Calculated properties

1. CsRbS (P42/mmc): r2SCAN theoretical band gap Eg 2.12 eV
2. PdV5 (P4/mmm): r2SCAN theoretical band gap Eg 0.00 eV
3. SrLiP (P63/mmc), using the LiSrAs cell parameters: HSE06 theoretical band gap Eg 2.10 eV
4. ordered BaHf0.5Zr0.5P2 (P2/m): PBEsol+SOC theoretical band gap Eg 0.00 eV
5. Sc3S2 (R-3m), shear strain of +2.25% between the [11-20] and [0001] directions: M11-L theoretical band gap Eg 0.00 eV
6. RhAgRb2F6 (Fm-3m): rev-vdW-DF2 theoretical band gap Eg 1.33 eV
7. chalcopyrite ZnSiSb2, (100) biaxial strain, ε = -0.5%: TASK theoretical band gap Eg 1.27 eV
8. MgB2F8 (C2/m): r2SCAN+D3(BJ) theoretical band gap Eg 9.28 eV
9. ThCa2Te2S2 (Cmmm): PBEsol theoretical band gap Eg 0.50 eV
10. ordered In0.5Al0.25Ga0.25P0.5Sb0.5 (Cm), (010) biaxial strain, ε = -1.6%: HSE06 theoretical band gap Eg 1.26 eV
11. VLaO4 (I41/a): HSE06 theoretical band gap Eg 4.68 eV [measured: VLaO4 (monoclinic monazite, P21/c): band gap = 3.5 eV (powder)]
12. Al4TaY (F-43m): BEEF-vdW theoretical band gap Eg 0.00 eV
13. SrGe2 (I41/amd): r2SCAN+D3(BJ) theoretical band gap Eg 0.00 eV
14. LuCuSn (P63mc): HSE06 theoretical band gap Eg 0.00 eV
15. BiIrPb2O6 (R-3): HSE06 theoretical band gap Eg 0.00 eV
16. Al2InP2As (I-4m2): HSE06 theoretical band gap Eg 2.20 eV
17. RuNi (P4/mmm): r2SCAN theoretical band gap Eg 0.00 eV
18. GeSi2 (P-3m1), +3% biaxial strain in the (0001) plane: HSE06 theoretical band gap Eg 0.96 eV
19. MgCdO2 (R-3m): r2SCAN theoretical band gap Eg 2.06 eV
20. CdNaPO4 (I-4): LDA theoretical band gap Eg 3.18 eV
21. LaCaNaBr6 (P3), under biaxial strain of -2.25% in the (11-20) plane, other dimensions fixed: HSE06 theoretical band gap Eg 4.93 eV
22. B2 AlIr (Pm-3m): revTPSS theoretical band gap Eg 0.00 eV
23. CsCl-type InRh (Pm-3m), under biaxial strain of +1.6% in the (110) plane, other dimensions fixed: r2SCAN theoretical band gap Eg 0.00 eV
24. PtGe2 (Pnnm), (001) biaxial strain, ε = -2%: HISS theoretical band gap Eg 0.00 eV [measured: unstrained PtGe2 (Pnnm): band gap = 0 eV (metallic, no gap)]
25. MgZn5O6 (P3m1): HSE06 theoretical band gap Eg 2.75 eV
26. ordered Ba0.5Ca0.5AuAg (P-3m1), under 8 GPa: HSE06 theoretical band gap Eg 0.00 eV
27. TiRuAu2 (P4/mmm): PBEsol theoretical band gap Eg 0.00 eV
28. Cu3Zn5 (Cmmm), on the lattice of Pt3Zn5: HSE06 theoretical band gap Eg 0.00 eV
29. Cu2YLaSe4 (P-3m1): r2SCANh theoretical band gap Eg 2.56 eV
30. V6CuNi (Pm-3): WC theoretical band gap Eg 0.00 eV
31. Co4As3PSeS3 (R3): LDA theoretical band gap Eg 0.87 eV
32. CdLiCl3 (Pm-3m): HSE06 theoretical band gap Eg 3.32 eV